DFT results

[optPBE-vdW] cubic CoGeMnTi (space group #216), neutral germanium on the cobalt site (GeCo), 32 atoms per supercell, pure elements as reference (remark: doubtful: it includes the strain energy of another functional's geometry): formation enthalpy = 3.30 eV
[PBEsol] orthorhombic AgGaSe2 (space group #33): average volume per atom = 24.3 A^3/atom; vs expt.: AgGaSe2 (I-42d): volume = 24.26 Å³/atom (diffraction)